{"compound": "WAg", "space_group": "Cmmm", "method": "TPSS", "average DOS within approximately ±0.2 eV of the Fermi level [states/eV per atom]": 0.696, "mean Fermi velocity ⟨vF⟩ [10⁵ m/s]": 5.602}
{"compound": "Mo", "space_group": "Im-3m", "method": "PBE", "mean atomic volume [Å³/atom]": 15.8, "experiment": "volume = 15.58 Å³/atom (diffraction)"}
{"compound": "Pb2HfTiO6", "space_group": "P4mm", "method": "revPBE", "theoretical minimum direct band gap [eV]": 2.957}
{"compound": "Hg5Se4Te", "space_group": "I-4m2", "system": "-2% uniaxial strain along [001]", "method": "MACE-MPA-0 (machine-learned potential)", "softest optical mode frequency at q = 0 (negative if unstable) [cm^-1]": 20.75}